DFT results

SrZn5 (F-43m) by HSE06 => calculated electronic band gap 0.00 eV
BaAu2O4 (I41/a) by HISS+SOC => calculated electronic band gap 3.97 eV
ZnSiN2 (R3m) by r2SCAN+rVV10 => calculated electronic band gap 1.17 eV
TaRu5Si4 (P4/mmm), at 2 GPa by PBEsol => calculated electronic band gap 0.00 eV
orthorhombic SnSe (Pnma), +0.8% uniaxial deformation along [100] by evGW@r2SCAN => calculated electronic band gap 1.04 eV; vs lab value: unstrained SnSe (orthorhombic, Pnma): band gap = 0.9 eV
Cu3Au-type VIr3, -1.5% uniaxial deformation along [001] by PBEsol+DMFT => calculated electronic band gap 0.00 eV
ZnV2O6 (Amm2), +1% biaxial strain parallel to (001) by HSE06 => calculated electronic band gap 3.35 eV; vs lab value: unstrained ZnV2O6 (C2/m): band gap = 2.09 eV (powder, diffuse reflectance)
InAl5N6 (R3) by r2SCAN0 => calculated electronic band gap 5.32 eV